Computed values

ordered InAs0.2Sb0.8 in Cm, neutral As-on-In antisite defect (next to 2 As and 2 Sb), 30-atom cell, from the pure elements / MACE-MPA-0 (machine-learned potential) / defect formation energy 1.10 eV
cubic pyrochlore Ca2Nb2O7, Mo on the Nb site, 1 in 8 / GGA-PBEsol / cell spin magnetic moment 1 Bohr magnetons / maximum local spin moment 0.494 Bohr magnetons
GaSi2P in I-42d / PET-OMat-S+D3(BJ) (machine-learned potential) / V/N 19.7 A^3/atom
Cu2Sn3, (0001) slab, about 13 Å thick / LDA / DOS near EF (about ±0.2 eV) 0.506 states/eV per atom
ordered In0.8Ga0.2As(100) in I-4m2, 4.2 Å film / r²SCAN / IP 5.29 eV
Ta5VNi2 in P-4m2 / HSE12s (remark: doubtful: it includes the strain energy of another functional's geometry) / mixing energy relative to Ta3Ni and V3Ni in the Pm-3n structure 13.31 meV/atom
Si3C2Ge in Pmn21, (100) surface, 4.7 Å film / r²SCAN / DOS near EF (about ±0.2 eV) 0.296 states/eV per atom
Mg3Ga2Al, (010) film, about 7 Å thick ({001} on the underlying tetragonal axes), with Cd for the outermost Mg / PBEsol+D3(BJ) (remark: doubtful) / E_vac − EF 4.25 eV
Pt3Cu4 in R3m, (11-20) surface, 6.7 Å film / HISS / DOS near EF (about ±0.2 eV) 0.328 states/eV per atom
ordered Mg0.5Cd0.5S in Cm / HSE / V/N 24.1 A^3/atom
Y2C electride(10-11), 9.1 Å film / r²SCAN / average nearest-neighbor distance 2.401 Å / separation of the film's two opposite outermost atomic planes 7.636 Å / minimum nearest-neighbour distance 2.347 Å
GeTe2(110) in I-42d, 8.3 Å film / GW (G0W0 from r2SCAN) (remark: doubtful) / calculated E_gap 0.67 eV [experiment: GeTe2 (phase not stated): optical gap = 0.82 eV (film, annealed at 100 °C, partly crystallised, Tauc plot)]
Pd2AgSn in P4/mmm / HSE / DOS near EF (about ±0.4 eV) 0.408 states/eV per atom
clinopyroxene MgGeO3, Cd on the Mg site (site 1 of 2), 1 in 8 / GGA-PBEsol / calculated widest band gap in the vicinity of the Fermi level 2.379 eV / calculated HOMO-LUMO gap 2.379 eV [experiment: undoped MgGeO3 (Pbca): optical gap = 5.68 eV (polycrystal, 295 K, diffuse reflectance)]
InGa4NAs4 in R3m, neutral As vacancy (site 4 of 4), 40-atom cell, from the pure elements / SCAN+rVV10 (remark: doubtful: it includes the strain energy of another functional's geometry) / defect formation energy 3.11 eV
DyHg(110) in Pm-3m, 7.8 Å film / GGA-PBEsol / net magnetic moment μ 2.36 Bohr magnetons per atom
Lu2Sc2Cu4O4SeS3 in I4mm / r²SCAN / electron effective mass 1.75 m_0
Sr2RuCuZn6 in C2/m / AM05 / DOS near EF (about ±0.4 eV) 0.461 states/eV per atom
LaPtAuSi2(100) in P4/nmm, 8.6 Å film / GGA-PBEsol / DOS near EF (about ±0.2 eV) 0.574 states/eV per atom
VCu2(101) in I4/mmm, 9.8 Å film / HSE / DOS near EF (about ±0.2 eV) 0.558 states/eV per atom
BaMnAlIn2 in P4/mmm / optB88-vdW / DOS near EF (about ±0.4 eV) 0.532 states/eV per atom
TlSbO4 in Cmmm / r²SCAN / V/N 13.2 A^3/atom
FeNi14Si in P4/mmm / GGA-PBEsol / DOS near EF (about ±0.4 eV) 1.299 states/eV per atom / spin polarization near EF -45.05 % / maximum local spin moment 2.732 Bohr magnetons
Ag2AlBSe4 in I-4 / mBEEF (remark: doubtful) / harmonic mean of the directional hole effective masses 0.817 m_0